K₅AgS₃ (P6̄2m), +1% isotropic strain within the (0001) plane by PET-OMat-S (machine-learned potential) => V/N 34.5 A^3/atom
InGaO₃ (R3̄), +0.8% isotropic strain within the (0001) plane by DFT-PBEsol => V/N 11.3 A^3/atom [experimental value: unstrained InGaO3 (P63/mmc): volume = 11.42 Å³/atom (diffraction)]
elemental selenium (Se) (P3₁21), uniaxially strained by +2% along [112̄0] by PBE+D3(BJ) => reciprocal of the direction-averaged inverse hole effective mass 0.240 mₑ, E_strained − E_unstrained 0.540 meV per atom, applied uniaxial stress (σ > 0 for tension) 0.382 GPa [experimental value: unstrained Se (trigonal, P3121): hole mass = 1.4 m_e (density-of-states)]
BiAsTe₂ (P3m1) by PET-OMAD-S (machine-learned potential) (remark: doubtful: it includes the strain energy of another functional's geometry) => formation energy per atom -0.09 eV per atom
B₁₃Ge₂ (R3̄m) by RPBE => formation energy per atom 0.33 eV per atom
GaP (R-3m), +1% biaxial strain in the (11-20) plane by revPBE+D3(BJ) => reciprocal of the direction-averaged inverse hole effective mass 0.224 mₑ [experimental value: unstrained GaP (F-43m): hole mass = 0.67 m_e (300 K)]
thallium(I) hexafluoroarsenate (TlAsF₆) (R3̄) by DFT-PBE (remark: doubtful) => V/N 19.4 A^3/atom
TaWTe4, sheet by DFT-PBE => vacuum work function 4.89 eV
VGeSi (F222) by DFT-PBEsol => V/N 13.3 A^3/atom
ScNi₆O₈ (P1̄) by PBE+U => calculated band gap on the k-point mesh, which may exceed the true gap (0 if below 0.1 eV) 0.00 eV
Sb (Pm-3m) by SCAN => V/N 29.2 A^3/atom [experimental value: volume = 31.55 Å³/atom (diffraction)]
Sm₂Cr₁₅Ga₂C₃ (R3̄m) by DFT-PBE => V/N 12.8 A^3/atom
cubic dicopper selenide (Fm3̄m) by DFT (LDA) => V/N 15.1 A^3/atom [experimental value: Cu2Se (F-43m): volume = 16.60 Å³/atom (diffraction)]
Mn₂STe (P2₁/m), uniaxially strained by -1.6% along [001] by SevenNet-0 (machine-learned potential) => V/N 20.4 A^3/atom
ditungsten nitride (W₂N) (I4₁/amd) by DFT-PBE => D(E) averaged from about 0.2 eV below to about 0.2 eV above EF 0.570 states/eV per atom
MgZn3O4 (P3m1), -2% biaxial strain in the (0001) plane by DFT-PBEsol (remark: without LO-TO splitting) => highest optical phonon frequency at Γ 609 cm⁻¹